Computed values

formula	symmetry	case	theory	atomic volume [Å^3/atom]	expt.
HfZrRh	Fmmm	-	r²SCAN	20	-
HfRuSb	F-43m	-	r2SCAN+rVV10	20	-
KMgP	P6_3/mmc	-	r2SCAN+rVV10	27	-
Rb2TiAs2	Ibam	-	r2SCAN+rVV10	33	-
lithium thioantimonite (Li3SbS3)	R3m	-	r2SCAN+rVV10	20	-
iridium diphosphide (IrP2)	P2_1/c	-	r²SCAN	15	-
PtGeS	Pmn21	-	r²SCAN	18	-
A15 Cr3Pt	Pm-3n	no spin	r²SCAN	12	Cr3Pt (Pm-3n): volume = 13.03 Å³/atom (diffraction)
Ac3ScO6	P2_1/c	-	r²SCAN	17	-
NaCl-type terbium arsenide	-	-	r²SCAN	25	volume = 24.73 Å³/atom (diffraction)
lead titanate (PbTiO3)	Cmcm	-	HSE	15	PbTiO3 (P4mm): volume = 12.63 Å³/atom (diffraction)
YSc2Zr2Si3	Cmcm	-	r²SCAN	20	-
Ag3ICl4	C2/m	-	r2SCAN+D4	24	-
RuIrSb2	P2_1/m	-	r2SCAN+rVV10	18	-
Cs6AgSn8	R-3	-	r2SCAN+rVV10	46	-
BeHfF6	P1	-	rev-vdW-DF2	12	-